DFT results

## BaCuPbO4 (space group I4mm), +1.5% biaxial strain in the (100) plane
DFT-PBEsol results
unit-cell edge length c: 12.76 angstrom
volumetric mass density: 8.022 g/cm^3
avg. NN distance r$_{NN}$: 2.109 angstrom
min. Ba–1NN distance: 2.582 angstrom
distance from Ba to its farthest first-shell neighbor: 2.832 angstrom

## GeO$_2$ (space group P6$_2$22, No. 180), at p = 6 GPa
DFT (LDA) results
remark: doubtful
unit-cell edge length c: 5.924 angstrom
avg. NN distance r$_{NN}$: 1.705 angstrom
d$_{min}$(Ge–any atom): 1.705 angstrom

## Pb$_2$ZnI$_6$ (space group P3m1, No. 156)
PBE+D3(BJ) results
remark: doubtful
unit-cell edge length c: 21.03 angstrom

## Ag$_2$CoGeO$_4$ (space group P$\bar{3}$m1, No. 164), +1% (10$\bar{1}$0) biaxial strain
PBE+D3(BJ) results
unit-cell edge length c: 14.70 angstrom
volumetric mass density: 6.543 g/cm^3
avg. NN distance r$_{NN}$: 2.012 angstrom
min. Co–1NN distance: 1.899 angstrom
distance from Co to its farthest first-shell neighbor: 1.909 angstrom
relative change in the (10$\bar{1}$0) interplanar spacing: -0.392 %

## NbSiC$_2$ (space group R3m, No. 160)
DFT-PBE results
remark: doubtful
unit-cell edge length c: 16.70 angstrom

## ordered Sc$_{0.4}$In$_{0.2}$Al$_{0.4}$N (space group R$\bar{3}$m, No. 166), -1.2% (11$\bar{2}$0) biaxial strain
DFT-PBE results
unit-cell edge length c: 37.64 angstrom
volumetric mass density: 5.243 g/cm^3
avg. NN distance r$_{NN}$: 2.137 angstrom
min. Sc–1NN distance: 2.206 angstrom
distance from Sc to its farthest first-shell neighbor: 2.219 angstrom
relative change in the (11$\bar{2}$0) interplanar spacing: 0.648 %

## ZrNbN$_2$ (space group P4/mmm, No. 123), uniaxially strained by +0.75% along [100]
DFT-PBE results
unit-cell edge length c: 4.511 angstrom
volumetric mass density: 7.674 g/cm^3
avg. NN distance r$_{NN}$: 2.256 angstrom
min. Nb–1NN distance: 2.256 angstrom
distance from Nb to its farthest first-shell neighbor: 2.256 angstrom
strain averaged over the two transverse directions: -0.228 %

## LiAuCl$_2$ (space group R$\bar{3}$m, No. 166)
DFT (r2SCAN) results
remark: doubtful
unit-cell edge length c: 19.20 angstrom

## RuCoIr (space group I4mm, No. 107)
DFT-PBEsol results
remark: doubtful
unit-cell edge length c: 10.81 angstrom

## HfRhGe (space group P$\bar{6}$2m, No. 189), +3% (10$\bar{1}$0) biaxial strain
DFT (r2SCAN) results
unit-cell edge length c: 4.031 angstrom
volumetric mass density: 11.67 g/cm^3
avg. NN distance r$_{NN}$: 2.606 angstrom
min. Hf–1NN distance: 2.782 angstrom
distance from Hf to its farthest first-shell neighbor: 3.472 angstrom
relative change in the (10$\bar{1}$0) interplanar spacing: -2.629 %
experimental value: unstrained HfRhGe (P-62m): a = 6.591, c = 3.882 Å (X-ray powder diffraction)

## Sr2SnTiO6 (space group I4/m), -1% biaxial strain in the (100) plane
DFT-PBEsol results
unit-cell edge length c: 7.949 angstrom
volumetric mass density: 5.879 g/cm^3
avg. NN distance r$_{NN}$: 2.080 angstrom
min. Ti–1NN distance: 1.938 angstrom
distance from Ti to its farthest first-shell neighbor: 1.954 angstrom
relative change in the (100) interplanar spacing: 0.755 %

## ordered Ge$_{0.5}$Si$_{0.5}$O$_2$ (space group R$\bar{3}$m, No. 166)
DFT-PBE results
remark: doubtful
unit-cell edge length c: 26.76 angstrom

## ordered CsSn$_{0.5}$Ge$_{0.5}$I$_3$ (space group P4/m, No. 83), uniaxially strained by -1% along [100]
DFT-PBEsol results
unit-cell edge length c: 6.111 angstrom
volumetric mass density: 4.737 g/cm^3
avg. NN distance r$_{NN}$: 3.160 angstrom
min. Ge–1NN distance: 2.924 angstrom
distance from Ge to its farthest first-shell neighbor: 3.055 angstrom
strain averaged over the two transverse directions: 0.324 %

## MgB2F8 (space group P-3m1)
PBE+D3(BJ) results
remark: doubtful
unit-cell edge length c: 5.835 angstrom

## BiIn$_3$O$_6$ (space group R3, No. 146), +2% (11$\bar{2}$0) biaxial strain
DFT-PBEsol results
unit-cell edge length c: 15.03 angstrom
volumetric mass density: 7.780 g/cm^3
avg. NN distance r$_{NN}$: 2.166 angstrom
min. O–1NN distance: 2.122 angstrom
distance from O to its farthest first-shell neighbor: 2.465 angstrom
relative change in the (11$\bar{2}$0) interplanar spacing: -1.994 %

## Y3Ti3Al2C2 (space group P4mm), +1.5% biaxial strain in the (100) plane
DFT-PBE results
unit-cell edge length c: 9.261 angstrom
volumetric mass density: 4.230 g/cm^3
avg. NN distance r$_{NN}$: 2.370 angstrom
min. Y–1NN distance: 2.264 angstrom
distance from Y to its farthest first-shell neighbor: 2.325 angstrom
relative change in the (100) interplanar spacing: -0.864 %